FeCoPtNi (P2/m), biaxially strained by +2% in the (100) plane, cell otherwise fixed | vdW-DF-C09 | magnetic moment 1.37 μB per atom; vs measured: unstrained Fe0.25Co0.25Ni0.25Pt0.25 (alloy, Fm-3m): saturation moment per atom = 1.456 μB (50 K, isothermal magnetization curve)
BaSnCl4 (P4/mmm) | AM05 | cell volume per atom 29.8 Å^3/atom
CaYAu2Ga4 (Amm2) | DFT-PBEsol | DOS within ~0.2 eV of EF 0.236 states/eV per atom
Ag2Al5 (C2/m) | DFT-r2SCAN | DOS within ~0.2 eV of EF 0.354 states/eV per atom
Ti4N5 (I4/m) | DFT-r2SCAN | lattice parameter a 6.670 angstrom | c lattice constant 4.134 angstrom | theoretical density 4.722 g/cm^3 | mean nearest-neighbor separation 2.042 angstrom | d_min(N–first shell) 2.042 angstrom | d_max from N to its first coordination shell 2.204 angstrom
C4H8N10O8 (P-1), -1.5% biaxial strain in the (001) plane | r2SCAN+D3(BJ) (remark: doubtful) | directionally averaged hole effective mass (harmonic mean) 7.398 m_e
BaCd2Al (Cmcm) | MACE-MPA-0 (machine-learned potential) (remark: without LO-TO splitting) | highest-frequency Γ mode without LO–TO splitting 205 1/cm
Zn3InAlS6 (R3) | DFT-PBEsol | cell volume per atom 21.0 Å^3/atom